crystal & symmetry & case & measured & theory & result \\
\hline
orthorhombic Fe$_5$Ga$_3$Ge$_2$ (iron gallium germanide) & No. 63 & (001) face & - & r2SCAN meta-GGA & surface energy 1.47 J/m² \\
ScHf2N & Cmmm & - & - & r2SCAN meta-GGA & density 9.74 g/cm³; energy above competing phases 131 meV/atom; cohesive energy 6.35 eV/atom; states at Fermi level 0.71 per eV per atom \\
orthorhombic CuBSeS & No. 24 & - & - & r2SCAN meta-GGA & energy of formation -0.31 eV per atom \\
orthorhombic BaPdS$_2$ (barium palladium sulfide) & No. 63 & - & - & HSE06 hybrid DFT & energy of formation -1.44 eV per atom \\
LiTiCoSn & F-43m & - & - & r2SCAN meta-GGA & net moment 0.00 μB per atom \\
monoclinic MnFeB (manganese iron boride) & No. 12 & (101) face & - & r2SCAN meta-GGA & surface energy 2.37 J/m² \\
hexagonal LaRh$_3$PtB (lanthanum rhodium platinum boride) & No. 191 & - & - & r2SCAN meta-GGA & bulk modulus 187 GPa \\
anti-Ruddlesden-Popper Sr4P2O & I4/mmm & - & - & HSE06 hybrid DFT & computed least direct gap 1.98 eV \\
tetragonal RaMn$_2$Sb$_2$ (radium manganese antimonide) & No. 139 & - & - & r2SCAN meta-GGA & density 6.57 g/cm³; energy above competing phases -125 meV/atom; cohesive energy 3.32 eV/atom \\
tetragonal spinel CoMn$_2$O$_4$ & - & - & - & PBEsol+DMFT at 600 K & magnetic ions' share of the states at the poorer edge of that gap 45 % \\
Sr2SiO3Cl2 & I4/m & - & - & r2SCAN meta-GGA & bulk modulus 63 GPa \\
LiMn4N4 & I4/m & - & - & r2SCAN meta-GGA & net moment 0.00 μB per atom \\
TiMo3Mn2B4 & Amm2 & j: 0.55, double counting: fixed, bands: pbesol, kelvin: 600 & - & PBEsol+DMFT at 600 K with J = 0.55 eV and a fixed double counting & magnetic ions' share of the states at the poorer edge of the gap by DMFT, taken as 0 if there is no gap or a wide band sets it 0.00 % \\
Pd5Se4 & P21/c & - & - & r2SCAN meta-GGA & bulk modulus 110 GPa \\
orthorhombic Nb-V-Co compound NbVCo & No. 38 & - & - & r2SCAN meta-GGA & bulk modulus 195 GPa \\
rhombohedral Cd$_4$ZnTe$_5$ (cadmium zinc telluride) & No. 160 & - & Cd4ZnTe5 (alloy, F-43m): band gap 1.57 eV (300 K, optical transmission cut-on) & HSE06 hybrid DFT & computed band gap 1.57 eV \\